Simulation summary

Q: What does DFT-r2SCAN give for Mn4Co5Zn in P4/mmm?
A: The mean atomic volume is 11.5 Å^3/atom.

Task: estimate the r²SCAN shifted to the HSE06 gap result for SnK₄O₃ in No. 61.
Answer: direct absorption edge (α = 1 μm⁻¹) 3.29 eV, calculated blueshift of the absorption onset from the bandgap 0.26 eV, direct absorption edge (α = 10 μm⁻¹) 3.39 eV, α_dir(589 nm) 0.00 per μm and maximum theoretical PV efficiency for a 0.5-micrometer-thick absorber (direct absorption only) 2.2 %

Task: estimate the r²SCAN+rVV10 result for Rb₃Ge₂Br₇ in No. 14.
Answer: mean atomic volume 33.6 Å^3/atom
Experimentally, it has a volume of 34.77 Å³/atom (diffraction).

Task: estimate the GW (G₀W₀@r²SCAN) result for Al₄In₂O₉ in No. 165.
Answer: calculated Eg 6.10 eV

Q: What does DFT-r2SCAN give for Rh₂Ba₂Si in No. 15?
A: The single-crystal elastic constant C46 is 5.4 GPa.

Task: estimate the DFT-r2SCAN result for AlCo₇La₁₂ in No. 148.
Answer: mean atoms-in-molecules (AIM) charge on La 0.70 e, mean atoms-in-molecules (AIM) charge on Co -1.40 e and mean atoms-in-molecules (AIM) charge on Al 1.41 e

Q: What does r²SCAN+U give for bismuth nickel manganese oxide (Bi₂NiMnO₆) in No. 14?
A: The bulk modulus K is 142 GPa.

Q: What does DFT-r2SCAN give for KVO₂(SO₄)·3H₂O in No. 4?
A: The single-crystal elastic constant C11 is 146 GPa, the single-crystal elastic constant C12 is 12.9 GPa, the single-crystal elastic constant C13 is 25.6 GPa, the single-crystal elastic constant C22 is 43.4 GPa, the single-crystal elastic constant C23 is 18.6 GPa and the single-crystal elastic constant C33 is 46.3 GPa.

Task: estimate the DFT-r2SCAN result for PdNb₁₄Ta in No. 65.
Answer: Ta 5d orbital occupancy per atom 4.0, centroid of the occupied Ta 5d PDOS (EF = 0) -1.66 eV, Nb 4d orbital occupancy per atom 4.2, centroid of the occupied Nb 4d PDOS (EF = 0) -1.71 eV, Pd 4d orbital occupancy per atom 9.1 and centroid of the occupied Pd 4d PDOS (EF = 0) -3.91 eV

Task: estimate the DFT-r2SCAN result for IrMg₂Ba in No. 63.
Answer: C_abs/V of a small sphere in water (400–700 nm) 20 μm²/μm³ and C_abs/V of a small sphere in water (700–1350 nm) 6.7 μm²/μm³

Task: estimate the DFT-r2SCAN result for V5Sb in Cmmm.
Answer: electronic density of states at the Fermi level N(EF) 0.73 per eV per atom

Q: What does DFT-r2SCAN give for Ti₅Ga₂N₃ in No. 166?
A: The ε2^inter(3 eV) is 11 and the ε2^inter(5 eV) is 12.

Task: estimate the DFT-r2SCAN result for cubic perovskite EuCsF₃.
Answer: logarithmic volume derivative of the magnetic moment 0.01 and modulus of hydrostatic compression 45.9 GPa

Q: What does DFT-r2SCAN give for ZnAg₄Mg₂Ba in No. 166?
A: The λ_dip (reflectance) is 550 nm and the reflectivity at the dip is 63 %.

Task: estimate the DFT-r2SCAN result for FeSeS in No. 14.
Answer: mean atoms-in-molecules (AIM) charge on Fe 0.72 e, mean atoms-in-molecules (AIM) charge on Se -0.22 e and mean atoms-in-molecules (AIM) charge on S -0.50 e

Task: estimate the DFT-r2SCAN result for sodium zinc orthosilicate (Na₂ZnSiO₄) in No. 33.
Answer: hull distance 0.0 meV atom⁻¹, crystal binding energy relative to isolated atoms 4.80 eV atom⁻¹ and mass density 3.37 g/cm^3
Experiment gives Na2ZnSiO4 (Pc) a density of 3.4 g/cm³ (single crystal).

Task: estimate the DFT-HSE06 result for AcIn₂KBr₆ in No. 146.
Answer: calculated Eg 3.98 eV

Q: What does DFT-HSE06 give for ReAc₂O₅ in No. 87?
A: The calculated Eg is 2.21 eV.

Q: What does DFT-r2SCAN give for Al₂TaHf₃C₂ in No. 156?
A: The ε2^inter(0.5 eV) is 45, the ε2^inter(0.75 eV) is 29, the ε2^inter(1 eV) is 24, the ε2^inter(1.25 eV) is 20, the ε2^inter(1.5 eV) is 20 and the ε2^inter(2 eV) is 15.

Task: estimate the DFT-r2SCAN result for Pd₃Sc₃Ge₂Si in No. 189.
Answer: electronic density of states at the Fermi level N(EF) 0.57 per eV per atom

Q: What does DFT-r2SCAN give for Ni₃BaSi₂ in No. 12?
A: The real part of the relative permittivity at 633 nm is -4.9 and the imaginary part of the dielectric function at 633 nm is 12.

Q: What does DFT-r2SCAN give for NiTiB₄ in No. 191?
A: The electronic density of states at the Fermi level N(EF) is 0.051 per eV per atom.

Q: What does r²SCAN+rVV10 give for BiPd₂BaSb in No. 11?
A: The worst-axis ρ0λ is 64.4 ×10⁻¹⁶ Ω m².

Q: What does DFT-r2SCAN give for Ti4VMn5 in P4/mmm?
A: The real part of the relative permittivity at 633 nm is 3.9 and the imaginary part of the dielectric function at 633 nm is 17.